DFT results

Crystal, Symmetry, Case, experimental value, Theory, Remark, Result
potassium copper sulfide (KCuS), Pnma, "(001) surface plane, 6.2 Å slab", -, r²SCAN+D3(BJ)-ATM, -, IP 3.27 eV
Mg6AlO8, Fm-3m, "neutral O vacancy (6-fold site), 60-atom cell, from the pure elements", -, MS-B86bl, doubtful: it includes the strain energy of another functional's geometry, formation energy 1.73 eV
Mg2Pd, I4/mcm, "(101) surface, 4.2 Å film", -, MS-PBEl, doubtful, E_vac − EF 3.57 eV
CdMn2Br6, C2/m, -, -, TM, -, maximum spin magnetic moment on a single atom 4.456 Bohr magnetons
high-temperature Ru2Ge3, -, -, -, DFT (PBEsol), -, formation energy per atom -0.40 eV atom⁻¹
strontium hafnate, R-3, "neutral vacancy on the O sublattice (V_O), pure-element reservoirs, 30-atom supercell", -, MACE-MPA-0+D3(BJ) (machine-learned potential), -, formation energy 7.14 eV
SrMoO4, C2/c, "Te substituting for Mo, 1 in 4", -, HSE06 hybrid DFT, -, calculated largest gap near EF 5.254 eV; calculated HOMO-LUMO gap 5.254 eV
Ta-Nb-W-Co compound Ta2NbWCo8, P3m1, "neutral W antisite on the Ta site (W_Ta) (next to 12 Co, 3 Ta and 1 W), pure-element reservoirs, 36-atom supercell", -, DFT (PBEsol), -, formation energy 0.61 eV
Ta-Mn-Fe-Sn compound TaMnFeSn, F-43m, -, -, MS1, -, hole effective mass (harmonic mean over directions) 0.574 mₑ
LiRb2AsO4, Cmc21, "O-site N (N_O) (site 3 of 3), site fraction 1/24", -, DSH, -, calculated largest gap near EF 5.779 eV; calculated HOMO-LUMO gap 5.779 eV; net spin magnetization integrated over the cell 1 Bohr magnetons; maximum spin magnetic moment on a single atom 0.605 Bohr magnetons
Bi3SbO6, Pc, -, -, DFT (PBEsol), -, electron effective mass m* 0.76 mₑ
Ti-Ru-Au compound Ti2RuAu, P4/mmm, "(110) surface plane, 8.6 Å slab", -, DFT (PBEsol), -, E_vac − EF 4.44 eV
CuAg6Pd5Sn4, Fmm2, -, -, r2SCAN meta-GGA, -, formation energy per atom -0.18 eV atom⁻¹
manganese cobalt germanide (MnCoGe), P63/mmc, "(10-10) surface plane, 7.0 Å slab", -, HSE06 hybrid DFT, -, calculated electronic band gap 0.00 eV
Ca2CuZn4Ge3, C222, "As substituting for Ge (4-fold site), 1 in 9", -, PET-OMat-S (machine-learned potential), -, substitution energy E_sub -0.16 eV
magnesium copper oxide (Mg4CuO5), I4/mmm, -, -, r2SCAN meta-GGA, -, length of lattice vector a 2.985 Å; cell parameter along the c axis 20.87 Å
V-Ni compound VNi, P4/nmm, "Ni-site Au (Au_Ni), site fraction 1/16", -, r2SCAN meta-GGA, -, substitution energy E_sub 0.70 eV
Sn5PbSe2S4, C2, -, -, PET-MAD-S 1.6 (machine-learned potential), -, cell volume per atom 26.4 Å^3/atom
chalcopyrite copper gallium diselenide, I-42d, -, bulk modulus = 71 GPa (chalcopyrite), r2SCAN meta-GGA, -, compression modulus 70 GPa
Ni3Sb4O6F6, I-43m, "O-site S (S_O), site fraction 1/12", -, HSE06 hybrid DFT, not the ground state, calculated largest gap near EF 3.422 eV; calculated HOMO-LUMO gap 3.422 eV; net spin magnetization integrated over the cell 12 Bohr magnetons; maximum spin magnetic moment on a single atom 1.805 Bohr magnetons
Zr3PtNi2Zn3, P31m, "neutral Zr vacancy, 27-atom cell", -, HSE06 hybrid DFT, -, DOS near EF (about ±0.4 eV) 0.537 states/eV per atom
IrCs2Cl4Br2, I4/mmm, "(100) surface plane, 7.4 Å slab", -, CHGNet 0.3.0 (machine-learned potential), -, specific surface energy 0.07 J/m^2
Ag-In-Sn compound Ag5InSn, P4/mmm, "neutral vacancy on the Sn sublattice (V_Sn), pure-element reservoirs, 28-atom supercell", -, DFT (PBEsol), doubtful, formation energy 1.34 eV
Cu3AsS4, P-43m, "As-site Ge (Ge_As), site fraction 1/4", -, DFT-LDA, -, DOS near EF (about ±0.4 eV) 0.430 states/eV per atom
hexagonal yttrium indium oxide, P63cm, "In-site Ni (Ni_In), site fraction 1/6", "undoped YInO3 (P63cm): band gap = 3.8 eV (powder, diffuse reflectance edge)", HSE06 hybrid DFT, doubtful, calculated largest gap near EF 2.336 eV
Fe-Ir-Ni compound Fe2Ir9Ni, P4/mmm, "Ni-site Pd (Pd_Ni), site fraction 1/4", -, r2SCAN meta-GGA, doubtful, substitution energy E_sub -5.50 eV
HfGe3Si2N8, R3m, -, -, DFT-LDA, -, calculated largest gap near EF 1.789 eV; calculated HOMO-LUMO gap 1.789 eV
La-Ir-Rh compound La4Ir2Rh, C2/m, -, -, r2SCAN meta-GGA, -, shortest interatomic contact 2.809 Å
cadmium mercury zinc selenide (Cd3HgZn2Se6), Cm, -, -, DD-PBE0, -, calculated largest gap near EF 1.349 eV; calculated HOMO-LUMO gap 1.349 eV
neodymium dioxide, C2/m, "(010) surface plane, 4.0 Å slab", -, DFT (PBEsol), -, average nearest-neighbor distance ⟨dNN⟩ 1.926 Å; separation of the film's two opposite outermost atomic planes 1.992 Å; shortest interatomic contact 1.470 Å
Bi2STeCl2, P3m1, "I substituting for Cl (site 1 of 2), 1 in 8", -, mBEEF, doubtful: it includes the strain energy of another functional's geometry, substitution energy E_sub 0.79 eV
cesium gold germanide (Cs3AuGe4), Pmmn, "(100) surface plane, 10.7 Å slab", -, HSE06 hybrid DFT, -, IP 2.66 eV